crystal	space group	case	experiment	functional	remark	result
TiGe	Pnma	-	-	GGA-PBEsol	doubtful	electron-phonon coupling constant λ 0.099; electrons' mean free path at 300 K 16.07 nm
Au2BrI	P-421m	+0.5% uniaxial strain along [110]	-	r2SCAN+D3(BJ)	-	lattice constant a 4.252 Å; lattice constant c 13.23 Å; density 8.343 g/cm³; mean distance to the nearest neighbour 2.518 Å; shortest distance from I to its first shell of neighbours 2.611 Å; longest distance from I to its first shell of neighbours 2.611 Å
alpha-cristobalite SiO2	P41212	-0.5% biaxial strain in the (001) plane	unstrained SiO2 (phase not stated): band gap = 9.0 eV (300 K)	r²SCAN	-	theoretical band gap 6.36 eV
TiPd7	I4/mmm	-	-	EAM (force field)	-	shear modulus (Hill average) 39.83 GPa; Young's modulus (Hill average) 110.6 GPa; elastic constant C11 191.9 GPa; elastic constant C12 148.8 GPa; elastic constant C13 151.2 GPa; elastic constant C33 194.8 GPa
monoclinic Ba₃Sr₂N₂S₂	Cm	-	-	HSE	-	shear modulus (Hill average) 16.34 GPa; Young's modulus (Hill average) 43.26 GPa; highest zone-centre vibration of the computed cell 355.6 cm⁻¹; energy of mixing from Sr5N2S2 and Ba5N2S2 in the C2/m structure 13.3 meV/atom; Poisson's ratio (Hill average) 0.324; longitudinal speed of sound in a polycrystal 3.761 km/s
rhombohedral RbICl₂	R-3m	-	-	HSE	-	lattice constant a 6.275 Å; lattice constant c 12.43 Å; density 3.330 g/cm³; mean distance to the nearest neighbour 2.818 Å
CuAu-ordered GaAlN₂	-	-	-	r²SCAN	-	electron effective mass 0.26 m_e
ZrTa2AlC2	P63mc	-	-	r²SCAN	-	resistivity at 300 K 29.8 μΩ cm
TaNb2CN2	Amm2	-	-	PET-OMat-S (machine-learned potential)	-	shear modulus (Hill average) 197.2 GPa; Young's modulus (Hill average) 486.7 GPa; Poisson's ratio (Hill average) 0.234; longitudinal speed of sound in a polycrystal 7.531 km/s; transverse speed of sound in a polycrystal 4.439 km/s; elastic Debye temperature 653.6 K
tetragonal BeZnSi₂Bi₄	I-4	-	-	N12	-	formation energy 0.36 eV/atom
triclinic CuAgZnSiSTe₃	P1	+1.6% biaxial strain in the (001) plane, other dimensions held	-	PBEsol0	-	theoretical smallest direct gap 1.596 eV
SnSi3	R-3m	-3% biaxial strain in the (0001) plane	-	GGA-PBEsol	-	volume 22.3 Å³/atom
cubic MnRuNiAl	F-43m	-	-	GGA-PBEsol	-	elastic constant C12 164.0 GPa; elastic constant C44 134.5 GPa; largest spin moment on one atom 3.108 μB; Poisson's ratio (Hill average) 0.293; longitudinal speed of sound in a polycrystal 6.446 km/s; transverse speed of sound in a polycrystal 3.486 km/s
A15 V₃Pb	Pm-3n	-	volume = 15.04 Å³/atom (diffraction)	HISS	-	volume 15.1 Å³/atom
tetragonal VFe₃	I4/mmm	-	-	r2SCAN+SOC	doubtful	magnetic moment 1.47 μB/atom
tetragonal Rh₃Al₂In	P4/mmm	-	-	GGA-PBEsol	-	formation energy -0.86 eV/atom
orthorhombic NaLi₂VS₂Se₂	Cmm2	-	-	DFT-LDA	-	theoretical band gap 1.55 eV
Mg2Hg5S7	R3m	-	-	HSE	without LO-TO splitting	highest zone-center phonon 381 cm-1
cubic InN	F-43m	+2.4% uniaxial strain along [111]	-	r2SCAN+D4	-	energy relative to the unstrained cell 5.837 meV/atom; uniaxial stress, positive in tension 5.426 GPa
Ba2HgTe2F2	P-4m2	-	-	LAK	-	theoretical band gap 1.58 eV
cubic ZrNi₄Ga	F-43m	-	-	r²SCAN	-	density of states within about 0.2 eV of the Fermi level 0.801 states/eV per atom; Drude plasma energy (mean over directions) 3.254 eV; resistivity times mean free path, ρλ (mean over directions) 12.94 10⁻¹⁶ Ω m²
Na2ThPbSeS3	Pm	-	-	r²SCAN	-	static dielectric constant 21.1
trigonal GeSi₁₀C	P3m1	-2% biaxial strain in the (0001) plane	-	r²SCAN	without LO-TO splitting	highest zone-center phonon 736 cm-1
hexagonal MoNi₅	P-62m	-	-	GGA-PBEsol	without LO-TO splitting	highest zone-center phonon 299 cm-1